Ga5P4Sb in Cm / evGW0@r²SCAN / computed energy band gap: 1.62 eV
Ti2Ag2NiCuZn2 in P-4m2 / LDA / computed energy band gap: 0.00 eV
NbRu in P4/nmm, #129 / HSE06 / computed energy band gap: 0.00 eV
SnO (tin(II) oxide) in P2$_1$3, #198 / DSH / computed energy band gap: 3.01 eV; vs lab value: SnO (P4/nmm): band gap = 0.7 eV
V2NbFe in Fm-3m / HSE06 / computed energy band gap: 0.00 eV
RuPtO$_4$ in Cmmm, #65, +2.4% biaxial strain in the (001) plane / HSE06 (remark: doubtful: the run may have ended in a false, metastable or unconverged electronic or spin state) / computed energy band gap: 0.00 eV
SrCaAuSb in F-43m, #216, +1.5% uniaxial strain along [100], other dimensions held / HSE06 / computed energy band gap: 0.63 eV
4H-stannic sulfide in P6$_3$mc, #186, +1.5% biaxial strain in the (0001) plane / DD-RSH-CAM / computed energy band gap: 2.25 eV; vs lab value: unstrained SnS2 (4-layer polytype, P63mc): band gap = 2.22 eV (optical absorption)
BBr$_3$ (boron(III) bromide) in P6$_3$/m, #176, at 2 GPa / rVV10 / computed energy band gap: 3.19 eV
HfTe$_2$ (hafnium(IV) telluride) in P6$_3$mc, #186, at 1.5 GPa / r²SCAN+D3(BJ) / computed energy band gap: 0.00 eV
3R-YCuO$_2$ / SCAN+rVV10 / computed energy band gap: 2.93 eV; vs lab value: YCuO2 (phase not stated): optical gap = 3.5 eV
BeHgS$_2$ in R3m, #160 / TASK / computed energy band gap: 1.80 eV
MgSc4Zr in P4/mmm / r2SCAN / computed energy band gap: 0.00 eV
Mg2TeSe in P4/mmm / PBEsol / computed energy band gap: 0.72 eV
TaVGe in P-62m, #189 / HSE12s / computed energy band gap: 0.00 eV
ScTaN$_2$O in Pmc2$_1$, #26, on the lattice of YTaN2O / HSE06 / computed energy band gap: 2.24 eV